Simulation summary

We ran GGA-PBEsol on Sc4CNS2 (P2/m) and found that its volume per atom is 14 Å3/atom.
When Rb2MgCrH6 (P-3m1) is calculated with r2SCANh, the volume per atom is 16 Å3/atom.
We ran r2SCAN+D3(BJ) on GaSI (Pmn21) and found that its volume per atom is 29 Å3/atom.
We ran r²SCAN on MgGeN2 (P21/c) and found that its volume per atom is 12 Å3/atom.
When InAlAg2Se4 (C2) is calculated with GGA-PBEsol, the volume per atom is 26 Å3/atom.
We ran PET-OMat-S+D3(BJ) (machine-learned potential) on 1T-ZrS2 (P-3m1) and found that its volume per atom is 22 Å3/atom.
We ran HSE on Fe2Ti5Ta (P-4m2) and found that its volume per atom is 15 Å3/atom.
We ran GGA-PBEsol on Cu2SiS3 (Imm2) and found that its volume per atom is 17 Å3/atom.
We ran r²SCAN on Sn2Mg5SrO (Cm) and found that its volume per atom is 22 Å3/atom.
When Al8CuRu3 (Immm) is calculated with GGA-PBEsol, the volume per atom is 14 Å3/atom.
We ran r²SCAN on Be2SiCN4 (I-4) and found that its volume per atom is 7 Å3/atom.
When HfV6Ge6 (P6/mmm) is calculated with r²SCAN, the volume per atom is 15 Å3/atom.
When FeZrScGe2 (C2/m) is calculated with HSE, the volume per atom is 17 Å3/atom.
When AgPd5 (P4/mmm) is calculated with GGA-PBEsol, the volume per atom is 15 Å3/atom.
When Al2AgCo (Fm-3m) is calculated with GGA-PBEsol, the volume per atom is 14 Å3/atom.
When ZrAuIn (P63/mmc) is calculated with GGA-PBEsol, the volume per atom is 20 Å3/atom.
We ran SevenNet-l3i5+D3(BJ) (machine-learned potential) on GeO2 (C2/c) and found that its volume per atom is 13 Å3/atom. Measurements on GeO2 (P42/mnm) find a volume of 9.23 Å³/atom (diffraction).
When SrBaAs4F16 (C2/m) is calculated with rev-vdW-DF2, the volume per atom is 15 Å3/atom.
When GaOs4 (I4/m) is calculated with r²SCAN, the volume per atom is 14 Å3/atom.
We ran GGA-PBEsol on In2AlMnBa (P4/mmm) and found that its volume per atom is 24 Å3/atom.
We ran r²SCAN on Ga3SiCPN2 (Pm) and found that its volume per atom is 13 Å3/atom.
When Sn2Pb2Te3S (P4/mmm) is calculated with r²SCAN, the volume per atom is 32 Å3/atom.
When YNiIn2 (Cmcm) is calculated with MACE-MPA-0 (machine-learned potential), the volume per atom is 21 Å3/atom. Measurements on YNiIn2 (Cmcm) find a volume of 20.52 Å³/atom (diffraction).
We ran r²SCAN on PbBi2O6 (P-31m) and found that its volume per atom is 16 Å3/atom.
We ran r2SCAN+D3(BJ) on MoTaS3Se (Cm) and found that its volume per atom is 19 Å3/atom.
We ran GGA-PBEsol on Ag2Pt3 (I4/mmm) and found that its volume per atom is 16 Å3/atom.
We ran rVV10 on TiSn2S4Se2 (C2/m) and found that its volume per atom is 24 Å3/atom.
We ran vdW-DF-cx on Ir2Ba2SO3 (Pm) and found that its volume per atom is 19 Å3/atom.
When AlCu4PtCo (Pm) is calculated with GGA-PBEsol, the volume per atom is 12 Å3/atom.
When WCuS4 (C2/c) is calculated with r2SCAN+rVV10, the volume per atom is 20 Å3/atom.
When In4Au2TiZr (Cmmm) is calculated with SOGGA, the volume per atom is 19 Å3/atom.
We ran GGA-PBEsol on Zn3Pd (I4/mmm) and found that its volume per atom is 14 Å3/atom.